AlV₂Zn₂ in #1 was studied in optB88-vdW (remark: doubtful: it includes the strain energy of another functional's geometry), where its enthalpy of mixing ΔH_mix from the C2/m end members V₂Al₃ and V₂Zn₃ equals 20.3 meV atom⁻¹.
Within vdW-DF3-opt2, Sr2CaBN3 in P4/mmm is found to have an atomic volume of 16 Å³/atom.
Within AM05, CuScTe₂ in #160 (remark: doubtful: it includes the strain energy of another functional's geometry) is found to have a formation energy of -0.8 eV per atom.
Within PBEsol+SOC, Au₃Fe in #139 is found to have an average DOS within approximately ±0.2 eV of the Fermi level of 1.014 states/eV per atom, a largest on-site spin moment of 3.105 Bohr magnetons and a largest magnitude of the atomic orbital moment μL of 0.041 Bohr magnetons. As measured, Au3Fe (alloy, Fm-3m) has an ordered moment of 3 μB (for Fe, SQUID magnetometry).